DFT (PBEsol) run on tetragonal Al8 Co4 Hf1 (I4/mmm, no. 139) finished: cell volume per atom = 13 Å3/atom
DFT (PBEsol) run on rhombohedral Co1 Nb2 Ni1 Si2 (R-3m, no. 166) finished: cell volume per atom = 15 Å3/atom
DFT (PBE) run on monoclinic Au3 Pd1 Sn2 (C2/m, no. 12), +0.75% biaxial strain in the (001) plane finished: cell volume per atom = 21 Å3/atom
SCAN run on CuAu-I GaAlAs2, -1% biaxial strain in the (001) plane finished: cell volume per atom = 23 Å3/atom
PET-OMat-S (machine-learned potential) run on GaAlO3 (R3c), -2% biaxial strain in the (0001) plane finished: cell volume per atom = 9 Å3/atom
MACE-MPA-0 (machine-learned potential) run on NbZrO4 (P-4m2) finished: cell volume per atom = 11 Å3/atom
PET-OMat-S (machine-learned potential) run on zinc-blende gallium antimonide (F-43m, no. 216), +1.6% uniaxial strain along [001] finished: cell volume per atom = 30 Å3/atom
MACE-MPA-0+D3(BJ) (machine-learned potential) run on cubic strontium titanium oxide (Pm-3m, no. 221) finished: cell volume per atom = 12 Å3/atom [measured: volume 11.91 Å³/atom (diffraction)]
r2SCAN meta-GGA run on orthorhombic Ge1 O3 Zr1 (Amm2, no. 38) finished: cell volume per atom = 14 Å3/atom
PET-OMat-S+D3(BJ) (machine-learned potential) run on cubic rubidium hexafluoronickelate(IV) (Fm-3m, no. 225), +3% biaxial strain in the (001) plane finished: cell volume per atom = 17 Å3/atom [measured: unstrained Rb2NiF6 (Fm-3m): volume 16.83 Å³/atom (diffraction)]
DFT-LDA run on Mo2Se3Te (P3m1), -0.75% biaxial strain in the (0001) plane finished: cell volume per atom = 20 Å3/atom
PET-OMat-S (machine-learned potential) run on Na3TaNb2O9 (P-3m1) finished: cell volume per atom = 13 Å3/atom
EAM (force field) run on orthorhombic Fe1 Ni6 Pt1 (Cmcm, no. 63) finished: cell volume per atom = 11 Å3/atom
PBE+D3(BJ) run on monoclinic Ga1 Sb3 Se2 Te4 (Cm, no. 8) (remark: doubtful: the cells may differ in a second way, such as a distortion that only some of them made, so their differences needn't come from the stated change) finished: cell volume per atom = 28 Å3/atom
DFT (PBEsol) run on trigonal Co2 Ir1 (P-3m1, no. 164), at 20 GPa (remark: not the ground state) finished: cell volume per atom = 11 Å3/atom
rVV10 run on trigonal Bi5 Sb1 Se2 Te7 (P3m1, no. 156), +1% biaxial strain in the (0001) plane finished: cell volume per atom = 35 Å3/atom
vdW-DF-cx run on rhombohedral Hg1 Mg1 S2 (R3m, no. 160), -1.5% biaxial strain in the (0001) plane finished: cell volume per atom = 24 Å3/atom
PET-OMat-S (machine-learned potential) run on monoclinic C2 Hf3 N2 Zr1 (C2/m, no. 12), +1.2% biaxial strain in the (001) plane finished: cell volume per atom = 12 Å3/atom
DFT (PBEsol) run on cubic Co2 Mn1 (Fd-3m, no. 227) finished: cell volume per atom = 12 Å3/atom
MACE-MPA-0 (machine-learned potential) run on PbRuO4 (P-421m) finished: cell volume per atom = 13 Å3/atom
DFT (PBEsol) run on monoclinic Nb1 O4 Ta1 (P21/c, no. 14), +1.5% uniaxial strain along [100] finished: cell volume per atom = 12 Å3/atom
PBE+D3(BJ) run on monoclinic O2 Sn1 Zn1 (Pm, no. 6) finished: cell volume per atom = 15 Å3/atom
DFT (PBEsol) run on NaMnO2 (P-1), -1.2% biaxial strain in the (001) plane finished: cell volume per atom = 11 Å3/atom [measured: unstrained NaMnO2 (C2/m): volume 10.70 Å³/atom (diffraction)]
SevenNet-l3i5 (machine-learned potential) run on tetragonal Fe2 Si2 Y1 (I4/mmm, no. 139) finished: cell volume per atom = 15 Å3/atom